Computed values

We ran HISS+SOC on Mo6C5 in C2/m, #12 and found that its volume is 11.1 Å³ per atom.
When Al3Pt5 in Pbam, #55 is calculated with PET-OMAD-S (machine-learned potential), the volume is 14.4 Å³ per atom.
Experimentally, unstrained C14H12O8S4 (P-1) has a volume of 11.43 Å³/atom (100 K, diffraction). When C14H12O8S4 in P-1, #2 (-1% uniaxial strain along [001]) is calculated with r²SCAN+D3(BJ), the volume is 11.0 Å³ per atom.
We ran LDA on ScKSSe in R3m, #160 and found that its volume is 22.9 Å³ per atom.
Measurements on unstrained GaS (P63/mmc) find a volume of 21.57 Å³/atom (diffraction). When gallium monosulfide in R-3m, #166 (-2% biaxial strain in the (10-10) plane) is calculated with r²SCAN+D3(BJ), the volume is 20.8 Å³ per atom.
When double perovskite strontium aluminum tantalate in Fm-3m, #225 (+1.5% biaxial strain in the (110) plane) is calculated with LDA, the volume is 11.7 Å³ per atom.
When Al2Fe3Mn in Cmmm, #65 (at 6 GPa) is calculated with PET-OMat-S (machine-learned potential), the volume is 11.1 Å³ per atom.
When Sr3Ta2O8 in R-3m (-2% uniaxial strain along [1-100]) is calculated with MACE-MPA-0 (machine-learned potential), the volume is 16.3 Å³ per atom.
We ran EAM (force field) on Pt2Ni3Co5 in Amm2, #38 and found that its volume is 11.5 Å³ per atom.
Measurements on YTaO4 (P2/c) find a volume of 12.22 Å³/atom (diffraction). When M'-type yttrium orthotantalate is calculated with BEEF-vdW, the volume is 12.7 Å³ per atom.
As measured, unstrained ZnSe (F-43m) has a volume of 22.76 Å³/atom (diffraction). We ran Stillinger-Weber (force field) on zinc monoselenide in P4_2/mnm, #136 (-1.5% biaxial strain in the (100) plane) and found that its volume is 24.9 Å³ per atom.
We ran r2SCAN on ordered In0.75Al0.25P0.75As0.25 in Cm, #8 and found that its volume is 24.9 Å³ per atom.
We ran HISS on Cd2Cu9Ge in P4/mmm, #123 and found that its volume is 13.5 Å³ per atom.
When Mn3CdSe2Te2 in R3m, #160 is calculated with HSE06 (remark: not the ground state), the volume is 30.2 Å³ per atom.
When Pt5Zn3 in Cmmm (+2% uniaxial strain along [001]) is calculated with PBEsol, the volume is 14.4 Å³ per atom.
When barium cuprate in Cmmm, #65 (+0.8% uniaxial strain along [010]) is calculated with r²SCAN+rVV10, the volume is 15.1 Å³ per atom.